PBE+rVV10L predicts that orthorhombic nickelous oxide (No. 64) (cell parameters taken from SnO) has a net magnetization of 1.00 μB/atom.
r2SCAN predicts that rhombohedral TiSn3Te8 (No. 166) has a N(E) within ~0.4 eV of E_F of 0.648 states/eV per atom.
MACE-MPA-0 (machine-learned potential) gives trigonal ordered Sn0.25Si0.75O2 (No. 156) a formation energy per atom of -2.50 eV atom⁻¹.
PBE+D3(BJ) gives W5S6Se4 (Cm) a harmonic average of the effective mass of holes over crystal directions of 0.709 m₀.
PET-OMat-S (machine-learned potential) gives monoclinic TaNbO5 (No. 11) (ε_[010] = -1.2%, uniaxial) an average volume per atom of 14.2 Å³/atom.
r2SCAN gives trigonal ordered Cs0.5K0.5Br (No. 164) (-0.75% (0001) biaxial strain) a strain-induced change in total energy of 0.403 meV per atom and a mean in-plane stress σ_∥ (positive = tensile) of -0.164 GPa.
PBE gives hexagonal trilithium bismuthide (No. 194) (remark: doubtful) a total (electronic + ionic) dielectric constant of 14.8.
LDA predicts that WS3 (P4/nmm) has an average volume per atom of 27.1 Å³/atom.
HSE06 predicts that monoclinic magnesium metagermanate (No. 8) has a computed energy band gap of 1.58 eV. When MgGeO3 (Pbca) is measured, the optical gap is 5.68 eV (polycrystal, 295 K, diffuse reflectance).
SevenNet-l3i5+D3(BJ) (machine-learned potential) gives Ge2CO2 (I-4m2) (remark: doubtful: it relaxed to a cell whose proportions differ from the given one's by over 8%) an arithmetic mean of the Voigt and Reuss shear moduli of 22.39 GPa, a Young's modulus E in the Hill approximation of 56.24 GPa, a C11 of 196.5 GPa, a C12 of 4.63 GPa, a C13 of 13.39 GPa and a C33 of 24.84 GPa.
PBEsol predicts that rhombohedral TiHf3C3N (No. 160) (+1% (0001) biaxial strain) has a computed energy band gap of 0.00 eV.
PBE predicts that cubic ordered Mg0.5Zn0.5Ga2O4 (No. 216) (-2.4% (110) biaxial strain) has a ρ of 5.611 g/cm^3, a nearest-neighbor distance averaged over all atoms of 1.977 Å, a shortest Mg–neighbor distance in the first coordination shell of 1.957 Å, a maximum distance from Mg to its first-shell neighbors of 1.980 Å and an ε_⊥ (normal to the (110) plane) of 1.905 %.
PBEsol gives trigonal B2NP (No. 156) an average volume per atom of 8.7 Å³/atom.
r2SCAN gives tetragonal ordered Hf0.25Zr0.75O2 (No. 121) a computed minimum direct band gap of 4.719 eV.
PBEsol+D3(BJ)-ATM gives hexagonal TiReS4 (No. 187) a net magnetization of 0.07 μB/atom.
PBEsol predicts that monoclinic ordered Mg0.5Zn0.5O (No. 8) (remark: doubtful) has a harmonic average of the effective mass of holes over crystal directions of 0.838 m₀.
r2SCAN gives orthorhombic Na2ZnGeO4 (No. 20) (remark: doubtful: it includes the strain energy of another functional's geometry) a formation energy per atom of -1.90 eV atom⁻¹.
PBEsol gives cubic perovskite barium metatitanate (+2.25% [001]/[110] shear strain) a nearest-neighbor distance averaged over all atoms of 2.153 Å, a shortest O–neighbor distance in the first coordination shell of 1.992 Å and a maximum distance from O to its first-shell neighbors of 1.992 Å.
PBE gives face-centered cubic gold an average volume per atom of 18.2 Å³/atom. In the lab, Au (Fm-3m) shows a volume of 16.96 Å³/atom (diffraction).
PBE gives orthorhombic ordered Hf0.75Zr0.25O2 (No. 38) (ε_[010] = -2.4%, uniaxial) an electron band mass of 0.93 m₀.
HSE06@PBE predicts that orthorhombic magnesium silicon diphosphide (No. 33) has a computed minimum direct band gap of 2.622 eV. Experimentally, MgSiP2 (chalcopyrite, I-42d) has a band gap of 2.34 eV (UV-vis-NIR transmittance).
LDA gives rocksalt yttrium monosulphide (No. 225) a N(E) within ~0.2 eV of E_F of 0.430 states/eV per atom, a Fermi velocity averaged over the Fermi surface of 9.177 10⁵ m/s, an arithmetic mean of the Voigt and Reuss shear moduli of 51.45 GPa, a Young's modulus E in the Hill approximation of 133.8 GPa, a C11 of 278.4 GPa and a C12 of 28.05 GPa. Experiment gives YS (Fm-3m) a shear modulus of 48.88 GPa (single crystal, isotropic average of ultrasonic single-crystal elastic constants), a Young's modulus of 125.5 GPa (single crystal, isotropic average of ultrasonic single-crystal elastic constants), a C11 of 250 GPa and a C12 of 20 GPa.
PBEsol predicts that hexagonal Ti4CdAlC2 (No. 187) (-0.8% (10-10) biaxial strain) has a N(E) within ~0.2 eV of E_F of 0.527 states/eV per atom, a strain-induced change in total energy of 1.725 meV per atom and a mean in-plane stress σ_∥ (positive = tensile) of -2.425 GPa.
PBE+D3(BJ) predicts that tetragonal AuScO2 (No. 99) has a ρ of 8.304 g/cm^3, a nearest-neighbor distance averaged over all atoms of 2.146 Å, an a of 3.916 Å, a cell length c of 3.572 Å and a ⟨d_NN⟩ (Sc site, 4-fold coordination) of 2.037 Å.